Task: estimate the DFT-r2SCAN result for Ta2FeSi2 (P4/mbm) (at 6 GPa).
Answer: volume 13.8 Å3/atom

Q: What does DFT-r2SCAN give for HfAuF₆ (R3̄)?
A: The volume is 15.3 Å3/atom.

Task: estimate the DFT-r2SCAN result for Al₇As₅Sb₂ (R3m).
Answer: volume 24.7 Å3/atom

Q: What does DFT-PBEsol give for CrCo₂Te₄ (C2/m)?
A: The volume is 19.9 Å3/atom.

Q: What does DFT (LDA) give for CaLaCu2Pb2 (P-3m1)?
A: The volume is 22.8 Å3/atom.

Task: estimate the DFT-r2SCAN result for Sn₅Ge₁₀Pb (P3m1) (-2% (0001) biaxial strain).
Answer: volume 26.8 Å3/atom

Q: What does DFT-PBEsol give for Cs₄Li₂PBi (Amm2)?
A: The volume is 38.6 Å3/atom.

Q: What does DFT-PBEsol give for ordered Si₁.₅Ge₀.₅C (Cm) (+1.5% (001) biaxial strain)?
A: The volume is 13.4 Å3/atom.

Task: estimate the N12 result for LuTaO₄ (I4₁/amd).
Answer: volume 13.9 Å3/atom
Experimentally, LuTaO4 (P2/c) has a volume of 11.92 Å³/atom (diffraction).

Q: What does MACE-MPA-0 (machine-learned potential) give for HfO₂ (P4₂/nmc)?
A: The volume is 11.3 Å3/atom.
In experiments on HfO2 (P21/c), the volume is 11.53 Å³/atom (diffraction).

Q: What does DFT-r2SCAN give for RuSiO₄ (Cmmm)?
A: The volume is 9.1 Å3/atom.

Q: What does DFT-r2SCAN give for Ni₂AuIn (F4̄3m)?
A: The volume is 14.7 Å3/atom.